Calculated properties

AlH₃ (alane) in R-3c, #167 ((0001)-plane biaxial strain: +1.5%, cell clamped out of plane) was studied in HSE06@PBE, where its theoretical direct band gap equals 3.641 eV. Experimentally, unstrained AlH3 (R-3c) has an optical gap of 3.72 eV (powder, UV-vis diffuse reflectance absorption edge).
rock-salt lithium hydride (at p = 10 GPa) was studied in HSE, where its theoretical direct band gap equals 3.892 eV.
2H-aluminum nitride was studied in HSE06@PBE, where its theoretical direct band gap equals 5.526 eV. Experiment gives it a band gap of 6.2 eV (2H, 300 K).
KO in P63/mmc was studied in PBE0@PBE, where its theoretical direct band gap equals 5.107 eV.
Within GGA-PBE, NaRhO2 in R-3m (on the lattice of CuRhO2) (remark: doubtful: the gap is so narrow that the bands may be crossed or inverted) is found to have a theoretical direct band gap of 0.232 eV. Measurements on unstrained NaRhO2 (R-3m) find a band gap of 1.8 eV (298 K, UV-vis diffuse reflectance).
Within GW (G0W0@PBEsol), rock-salt sodium fluoride (at p = 4.5 GPa) is found to have a theoretical direct band gap of 11.14 eV. Experiment gives NaF (Fm-3m) at ambient pressure a band gap of 11.5 eV (approximate).
Within GW (G0W0@PBE), wurtzite gallium(III) nitride (-2.25% biaxial strain parallel to (0001)) is found to have a theoretical direct band gap of 3.227 eV. When unstrained GaN (2H, P63mc) is measured, the band gap is 3.4 eV.
Within PBEsol0, 2H-silicon carbide in P6₃mc, #186 (+0.8% biaxial strain parallel to (0001)) is found to have a theoretical direct band gap of 5.644 eV. When unstrained SiC (3C, F-43m) is measured, the smallest direct gap is 5.8 eV (X5v-X1c critical point transition, assigned with band calculation, reflectivity).
Within HSE06@PBE, K₂S (potassium sulphide) in Fm-3m, #225 (at p = 2 GPa) is found to have a theoretical direct band gap of 3.939 eV.
Within PBE0@PBE, zinc-blende cadmium telluride (+3% axial strain in the [001] direction) is found to have a theoretical direct band gap of 2.083 eV. In the lab, unstrained CdTe (cubic, F-43m) shows a band gap of 1.44 eV (direct).
wurtzite BP in P63mc was studied in GGA-PBEsol, where its theoretical direct band gap equals 2.690 eV. Measurements on BP (F-43m) find a smallest direct gap of 4.25 eV (film, photo- and electroreflectance).
GaBP2 in P-4m2 (at 1.5 GPa) was studied in PBEsol0, where its theoretical direct band gap equals 2.061 eV.